Simulation summary

- ZnHgS2 [P-4m2], on the lattice of CdHgS2: r2SCAN+D4 electron effective mass 0.08 m_e
- YAg4In [F-43m, No. 216]: PET-MAD-S 1.6 (machine-learned potential) volume 20.1 Å³/atom
- hcp Ir, (0001)-plane biaxial strain: +1%: LAK density of states within about 0.2 eV of the Fermi level 1.239 states/eV per atom, mean in-plane stress, positive in tension 5.519 GPa
- InTaCl8 [P2, No. 3]: PBE+D3(BJ) shortest distance from Ta to its first shell of neighbours 2.263 Å, longest distance from Ta to its first shell of neighbours 2.579 Å
- TiW4 [Fmmm], -0.8% biaxial strain in the (001) plane: EAM (force field) energy relative to the unstrained cell 3.245 meV/atom, mean in-plane stress, positive in tension -4.075 GPa
- ZrTiO4 [I-4m2, No. 119], (001)-plane biaxial strain: -1%: LDA volume 12.4 Å³/atom
- Ga2TeSe, sheet: r²SCAN (remark: without LO-TO splitting) highest zone-center phonon 299 cm-1
- Ga8SnGeO16 [P-1, No. 2]: r²SCAN hole mass (harmonic mean over directions) 3.252 m_e
- ZrCl4 [P2/c], -2.4% biaxial strain in the (010) plane: PBE+D3(BJ) longest distance from Zr to its first shell of neighbours 2.684 Å, strain normal to the (010) plane 2.062 %
- WMoO4 [P-6m2, No. 187], uniaxial strain ε = -0.5% along [1-100]: PBE+D3(BJ) (remark: without LO-TO splitting) highest zone-center phonon 724 cm-1
- monoclinic AlNbO4 [C2/m], -3% biaxial strain in the (001) plane: GGA-PBE longest distance from Al to its first shell of neighbours 2.055 Å, strain normal to the (001) plane 2.220 %
- Zn3InGaO6 [R3m, No. 160]: r²SCAN lattice constant a 3.334 Å, lattice constant c 41.75 Å, density 5.910 g/cm³, mean distance to the nearest neighbour 1.986 Å
- Ga4SeS3 [P3m1, No. 156]: HSE06@PBE calculated band gap 2.10 eV
- PbAl2ZrO6 [R32], on the lattice of BaAl2ZrO6: vdW-DF-C09 electron effective mass 1.38 m_e
- rock-salt CoO: r2SCAN+rVV10 (remark: not the ground state) volume 9.2 Å³/atom [experimental value: volume = 9.65 Å³/atom (diffraction)]
- Li2AuSb [F-43m], +1.6% uniaxial strain along [111]: r²SCAN density of states within about 0.2 eV of the Fermi level 0.054 states/eV per atom, energy relative to the unstrained cell 1.521 meV/atom, uniaxial stress, positive in tension 1.816 GPa
- BaMnInF7 [C2/c, No. 15]: PBE+U magnetic moment 0.50 μB/atom
- Hf2TiNbN4 [Pmmm, No. 47], (100)-plane biaxial strain: -1%: GGA-PBEsol volume 10.6 Å³/atom
- ScBiSe2Te, two-dimensional (2D) nanosheet: GGA-PBE (remark: doubtful) electron affinity 4.68 eV
- Pt3NiGe2Si2 [Pm, No. 6], (010)-plane biaxial strain: -0.8%: GGA-PBE lattice constant a 5.584 Å, lattice constant b 3.644 Å, lattice constant c 6.005 Å, density 11.49 g/cm³, mean distance to the nearest neighbour 2.408 Å, shortest distance from Ge to its first shell of neighbours 2.436 Å
- delafossite CuTaN2, -3% strain along [1-100], no Poisson relaxation: PET-OMAD-S (machine-learned potential) energy relative to the unstrained cell 11.82 meV/atom, uniaxial stress, positive in tension -10.62 GPa
- ScNbO4 [P-4m2, No. 115], at 4 gigapascals: LDA hole mass (harmonic mean over directions) 1.188 m_e
- Mg2Cu [Fddd], +2% uniaxial strain along [010]: EAM (force field) (remark: doubtful: it relaxed to a cell whose proportions differ from the given one's by over 8%) energy relative to the unstrained cell 1.138 meV/atom, uniaxial stress, positive in tension 0.918 GPa
- Pd4PtGe [P-6m2, No. 187], in the Co4PtGe lattice: r²SCAN mean distance to the nearest neighbour 2.423 Å, mean distance from the Pd site to its first shell of neighbours 2.631 Å
- TeSe3 [P4/mmm, No. 123]: r²SCAN density of states within about 0.4 eV of the Fermi level 0.551 states/eV per atom, energy relative to the Cmmm order 48.18 meV/atom
- CaAgZn [C2/m, No. 12], (001)-plane biaxial strain: +1.5%: WC volume 21.5 Å³/atom
- C [Fd-3m], +3.6% biaxial strain in the (001) plane, other dimensions held: PET-MAD-S 1.6 (machine-learned potential) (remark: without LO-TO splitting) highest zone-center phonon 1225 cm-1 [experimental value: unstrained C (diamond, Fd-3m): highest zone-centre phonon = 1332 cm⁻¹ (single crystal, Raman)]
- LaSbIn2O6 [P-3m1, No. 164]: MACE-MPA-0+D3(BJ) (machine-learned potential) shear modulus (Hill average) 47.16 GPa, Young's modulus (Hill average) 125.4 GPa, elastic constant C11 183.3 GPa, elastic constant C12 99.08 GPa, elastic constant C13 92.69 GPa, elastic constant C33 169.2 GPa
- In5NP3As [Imm2]: r2SCAN+D3(BJ) volume 23.5 Å³/atom
- rock-salt YBi [Fm-3m]: GGA-PBEsol volume 30.3 Å³/atom
- PbSrHf2O6 [P4mm, No. 99]: r²SCAN electron effective mass 0.52 m_e
- Cd2Mg6S5Se3 [P3m1, No. 156], (0001)-plane biaxial strain: +3%: GGA-PBEsol electron effective mass 0.20 m_e